Computed values

h-BN-type MgO, at 16 GPa
functional: SevenNet-0 (machine-learned potential)
lowest zone-center optical phonon frequency (negative if imaginary): 285.9 cm-1

AgPd2Ge (Fm-3m)
functional: DFT (r2SCAN)
remark: doubtful: it includes the strain energy of another functional's geometry
formation energy from the elements: -0.21 eV/atom

rhombohedral HfAl2BaO6 (No. 155)
functional: DFT (r2SCAN)
formation energy from the elements: -3.21 eV/atom

2H-WSe2 (No. 194), sheared by +4.5% between the [1-100] and [0001] axes
functional: DFT (PBE)
harmonic average of the effective mass of holes over crystal directions: 0.825 mₑ
experiment: WSe2 (2H (Bernal-stacked) bilayer, P63/mmc): hole mass 0.38 m_e (few layers, 2 layers, scanning SET compressibility)

InGaSe2 (R3m)
functional: r2SCAN+D3(BJ)
average electron effective mass: 0.13 mₑ

monoclinic Sb2O5 (No. 14), at 2.5 GPa
functional: r2SCAN+rVV10
volume: 11.2 Å^3/atom
experiment: Sb2O5 (C2/c) at ambient pressure: volume 11.37 Å³/atom (diffraction)

GaAl2P2As (Cm), +2% biaxial strain in the (001) plane
functional: DFT (PBE)
unit-cell parameter a: 20.87 Å
b: 4.017 Å
unit-cell parameter c: 6.419 Å
ρ: 3.216 g cm⁻³
mean nearest-neighbor separation: 2.420 Å
min. Ga–1NN distance: 2.399 Å

cubic Mn3S4 (No. 227)
functional: DFT (r2SCAN)
remark: not the ground state
magnetic moment per atom: 1.86 μ_B/atom